{"compound": "Ga5AlN6", "space_group": "R3", "system": "uniaxial [0001] strain of +0.5%", "method": "PBEsol+D3(BJ)", "electron band mass [mₑ]": 0.19}
{"compound": "Fe6CuSn4", "space_group": "R-3m", "system": "pressure: 20 GPa", "method": "PET-OMat-S (machine-learned potential)", "V/N [Å3/atom]": 13.5}
{"compound": "SiH", "space_group": "P-3m1", "system": "ε_biax = -3% in the (0001) plane", "method": "HSE06@PBE", "calculated lowest direct bandgap [eV]": 3.074}
{"compound": "TaNb3P4", "space_group": "C2", "system": "+2.25% uniaxial strain along [100]", "method": "DFT-r2SCAN", "V/N [Å3/atom]": 16.1}
{"compound": "SrCu2Sb2", "space_group": "P-3m1", "method": "LAK", "electronic DOS in a window of about ±0.2 eV centered on the Fermi energy [states/eV per atom]": 0.450}
{"compound": "Li2TaPO6", "space_group": "P4/m", "method": "SevenNet-l3i5 (machine-learned potential)", "elastic stiffness constant C44 [GPa]": 101.5}
{"compound": "Ag3Ga3Sn2", "space_group": "Pmm2", "system": "at 2 GPa", "method": "PBEsol+D3(BJ)", "electronic DOS in a window of about ±0.2 eV centered on the Fermi energy [states/eV per atom]": 0.390}
{"compound": "NbNi9Al2", "space_group": "P4/mmm", "system": "uniaxial [100] strain of -0.75%", "method": "DFT-PBEsol", "calculated electronic band gap [eV]": 0.00}
{"compound": "Fe2C (diiron carbide)", "space_group": "Pnnm", "system": "AFM, alternating (001) planes", "method": "DFT-PBEsol", "crystal density [g/cm^3]": 7.590, "average nearest-neighbor distance ⟨d_NN⟩ [Å]": 1.901, "experiment": "Fe2C (phase not stated): density 7.16 g/cm³ (X-ray density)"}
{"compound": "NbOSe", "space_group": "Cmmm", "method": "DFT-PBEsol", "electronic DOS in a window of about ±0.2 eV centered on the Fermi energy [states/eV per atom]": 0.553}
{"compound": "CoTi", "space_group": "Pm-3m", "method": "AM05", "remark": "not the ground state; doubtful", "net spin moment [μB per atom]": 0.16}
{"compound": "Zn3SSe2", "space_group": "Cmc21", "method": "DFT-r2SCAN", "length of lattice vector a [Å]": 11.81, "length of lattice vector b [Å]": 6.812, "unit cell dimension c [Å]": 6.455, "crystal density [g/cm^3]": 4.940, "average nearest-neighbor distance ⟨d_NN⟩ [Å]": 2.375, "shortest S–neighbor distance in the first coordination shell [Å]": 2.336}
{"compound": "HfO2", "space_group": "Pca21", "method": "MACE-MPA-0+D3(BJ) (machine-learned potential)", "V/N [Å3/atom]": 11.1, "experiment": "HfO2 (P21/c): volume 11.53 Å³/atom (diffraction)"}
{"compound": "TiSiO4 (titanium orthosilicate)", "space_group": "P2", "method": "DFT-r2SCAN", "electron band mass [mₑ]": 1.79}
{"compound": "SnGe2Te3", "space_group": "P-3m1", "system": "uniaxial [11-20] strain of +4.5%", "method": "DFT-PBEsol", "length of lattice vector a [Å]": 4.286, "unit cell dimension c [Å]": 10.31, "crystal density [g/cm^3]": 6.393, "average nearest-neighbor distance ⟨d_NN⟩ [Å]": 2.991, "shortest Ge–neighbor distance in the first coordination shell [Å]": 2.964, "first-shell Ge bond distance (max.) [Å]": 3.009}
{"compound": "Cd2HgS2Se", "space_group": "Imm2", "method": "TASK", "calculated lowest direct bandgap [eV]": 1.534}